Compound & Symmetry & Method & Volume [A^3/atom] & measured \\
\hline
trigonal C₁₂Sb₂Ta₁₃ & P3̄m1 & r2SCAN & 12.7 & - \\
PrRhS3 & Pnma & r2SCAN & 19.7 & - \\
orthorhombic O₄RuTa & P2₁2₁2 & r2SCAN & 11.0 & - \\
La3InGa2N6 & Cc & r2SCAN+rVV10 & 15.0 & - \\
CaO & - & r2SCAN & 13.8 & volume 13.92 Å³/atom (300 K, diffraction) \\
triclinic B₈Ga₂₃N₃₂Sb & P1 & HSE06 & 10.5 & - \\
RbLa3Hf4Ta2Te2O24 & P-3 & r2SCAN & 15.1 & - \\
monoclinic S₂Sb₃Te₂ & C2/m & r2SCAN+rVV10 & 29.6 & - \\
tetragonal CsGaSi₉Te₂Zr₆ & P4̄m2 & r2SCAN+rVV10 & 19.7 & - \\
tetragonal Ca₂O₇Ti₄ & I4/mmm & r2SCAN & 12.0 & - \\
hexagonal B₈Pb₂Zr₅ & P6̄m2 & r2SCAN & 13.4 & - \\
tetragonal S₂TeZn₃ & I4̄m2 & HSE06 & 22.8 & - \\